Simulation summary

## TiCo (#221)
DFT-PBE results
remark: doubtful
net moment: 0.42 μB per atom

## InCu2ScO4 (#12), -1% (001) biaxial strain
DFT (LDA) results
lattice constant a: 11.36 Å
lattice constant b: 3.191 Å
lattice constant c: 5.654 Å
density: 5.741 g/cm³
mean distance to the nearest neighbour: 1.874 Å
shortest distance from In to its first shell of neighbours: 2.142 Å

## Ti2ZrS3Se3 (P3m1), +1.5% uniaxial strain along [1-100]
DFT (LDA) results
remark: doubtful
density of states within about 0.2 eV of the Fermi level: 0.235 states/eV per atom

## InSc2YN4 (#139), using the YSc2GaN4 cell parameters
DFT (r2SCAN) results
mean electron mass: 0.35 electron masses

## PtPdSi2 (Pmc21), +2% uniaxial strain along [001], other dimensions held
rev-vdW-DF2 results
density of states within about 0.2 eV of the Fermi level: 0.253 states/eV per atom
energy relative to the unstrained cell: 4.675 meV/atom
uniaxial stress, positive in tension: 4.736 GPa

## CuAgCl2 (#156)
DFT-PBE results
lattice constant a: 3.938 Å
lattice constant c: 6.913 Å
density: 4.334 g/cm³
mean distance to the nearest neighbour: 2.392 Å
shortest distance from Cl to its first shell of neighbours: 2.311 Å
longest distance from Cl to its first shell of neighbours: 2.553 Å

## ordered CdS0.5Se0.5 (#156)
Stillinger-Weber (force field) results
volume: 26.2 Å³ per atom

## ZnEuSiSe4 (#40), +0.5% (010) biaxial strain
PET-OMat-S (machine-learned potential) results
energy relative to the unstrained cell: 0.268 meV/atom
mean in-plane stress, positive in tension: 0.308 GPa

## TaVSi4 (#38)
DFT (r2SCAN) results
remark: doubtful: it includes the strain energy of another functional's geometry
energy of formation: -0.25 eV per atom

## Hf2TiIrSi4 (Pm)
PET-OMAD-S (machine-learned potential) results
remark: without LO-TO splitting
top optical phonon: 436 cm⁻¹

## CuNaTe (#129)
DFT (LDA) results
remark: without LO-TO splitting
top optical phonon: 187 cm⁻¹

## GeSi13 (#160), -2% (0001) biaxial strain
optB88-vdW results
mean electron mass: 0.27 electron masses

## Fe3Sn (Fm-3m)
DFT (r2SCAN) results
net moment: 1.90 μB per atom
experiment: Fe3Sn (P63/mmc): saturation moment per atom = 1.7 μB (single crystal, 2 K, SQUID magnetometry)

## In4AlPSb4 (P4mm)
DFT (r2SCAN) results
calculated band gap: 0.00 eV

## VMgO3 (#63)
DFT (r2SCAN) results
lattice constant a: 5.247 Å
lattice constant b: 10.11 Å
lattice constant c: 5.225 Å
density: 2.953 g/cm³
mean distance to the nearest neighbour: 1.827 Å

## rock-salt aluminium arsenide, -3% (001) biaxial strain
DFT-PBE results
calculated band gap: 0.00 eV
experiment: unstrained AlAs (zincblende, F-43m): band gap = 2.13 eV (300 K)

## cadmium metastannate (#12), -2% (001) biaxial strain
DFT-PBE results
mean electron mass: 0.17 electron masses

## GaInCu2O4 (#164), +3.38% shear deformation between [1-100] and [0001]
SevenNet-l3i5 (machine-learned potential) results
remark: without LO-TO splitting
top optical phonon: 691 cm⁻¹

## TaTiHfN3 (#156)
DFT-PBE results
volume: 10.7 Å³ per atom

## YBCO (YBa2Cu3O7)
DFT (LDA) results
density of states within about 0.4 eV of the Fermi level: 0.348 states/eV per atom

## Cr2HfGe2 (P2/c)
DFT-PBE results
volume: 15.2 Å³ per atom

## rock-salt europium sulphide, uniaxial strain ∥ [111]: -0.8%
PET-OMat-S (machine-learned potential) results
energy relative to the unstrained cell: 0.361 meV/atom
uniaxial stress, positive in tension: -0.555 GPa

## ZrCuSi2 (P4/nmm), -2% biaxial strain in the (001) plane
DFT (LDA) results
volume: 14.5 Å³ per atom

## ordered AlP0.25As0.75 (#25)
LAK results
remark: without LO-TO splitting
top optical phonon: 418 cm⁻¹